## YScAsTe (space group R3m)
r2SCAN+rVV10 results
volume: 24.7 Å³ per atom

## FeZr2Hf6 (space group P-62m, #189)
DFT (r2SCAN) results
volume: 21.3 Å³ per atom

## ordered Zr0.8Ti0.2In (space group P4/mmm, #123)
DFT (r2SCAN) results
volume: 21.4 Å³ per atom

## Ag3AsSe3 (space group R3c, #161)
DFT (r2SCAN) results
volume: 24.0 Å³ per atom
experiment: volume 23.06 Å³/atom (diffraction)

## Sr3AlTi2O9 (space group P-3m1)
DFT (r2SCAN) results
volume: 11.6 Å³ per atom

## EuNiAs2 (space group Cmcm)
DFT (r2SCAN) results
volume: 19.2 Å³ per atom

## VZnF6 (space group C2/m, #12)
r2SCAN+U results
volume: 13.1 Å³ per atom

## K2CaCu6O18As4 (space group C2, #5)
r2SCAN+U results
volume: 13.6 Å³ per atom

## IrLa2Ge2 (space group C2/m, #12)
DFT (r2SCAN) results
volume: 24.3 Å³ per atom

## AlIn2Ba3 (space group P2_1/c, #14)
DFT (r2SCAN) results
volume: 39.3 Å³ per atom

## YNiIrGe2 (space group I-4m2)
DFT (r2SCAN) results
volume: 16.9 Å³ per atom

## HfCaNa2H8 (space group I-4, #82)
DFT (r2SCAN) results
volume: 11.8 Å³ per atom

## MnHf6P2 (space group P-62m, #189)
DFT (r2SCAN) results
volume: 18.2 Å³ per atom

## Ag3Na2F8 (space group P-1, #2)
DFT (r2SCAN) results
volume: 15.3 Å³ per atom

## RbLaNb6Cl18 (space group R3)
r2SCAN+rVV10 results
volume: 25.0 Å³ per atom

## Y6InAl2 (space group Immm)
DFT (r2SCAN) results
volume: 28.5 Å³ per atom

## SrRaBr4 (space group R-3m, #166)
r2SCAN+rVV10 results
volume: 36.6 Å³ per atom

## C26H36Br2N4O6 (space group P-1, #2)
r2SCAN+rVV10 results
volume: 9.0 Å³ per atom

## Sr2Sb2O2Te3 (space group C2/m, #12)
r2SCAN+rVV10 results
volume: 26.9 Å³ per atom

## Ag3Mg9Ca (space group C2/m, #12)
DFT (r2SCAN) results
volume: 21.7 Å³ per atom

## Mn2Y3N6 (space group I4/mmm, #139)
DFT (r2SCAN) results
volume: 12.0 Å³ per atom

## In3WHf4 (space group P4/mmm, #123)
DFT (r2SCAN) results
volume: 20.9 Å³ per atom

## AlGaZnF6 (space group P312, #149)
DFT (r2SCAN) results
volume: 14.3 Å³ per atom

## AuAg3Sr2 (space group Cm, #8)
DFT (r2SCAN) results
volume: 25.2 Å³ per atom

## Ga4IrCo3 (space group I4/mmm, #139)
DFT (r2SCAN) results
volume: 12.3 Å³ per atom

## K3MnBr5 (space group I4/mcm)
r2SCAN+U+rVV10 results
volume: 31.7 Å³ per atom

## TaLiNa2Se4 (space group P-42m, #111)
r2SCAN+rVV10 results
volume: 38.6 Å³ per atom

## Cu2RhSr2 (space group Immm, #71)
DFT (r2SCAN) results
volume: 22.1 Å³ per atom

## In6SrBa4 (space group P-6m2, #187)
DFT (r2SCAN) results
volume: 36.1 Å³ per atom

## InTl2RbBr6 (space group R-3, #148)
r2SCAN+rVV10 results
volume: 36.4 Å³ per atom

## Ac2SrH8 (space group Immm, #71)
DFT (r2SCAN) results
volume: 13.5 Å³ per atom

## TlLa2Ge2 (space group P4/mbm, #127)
DFT (r2SCAN) results
volume: 27.2 Å³ per atom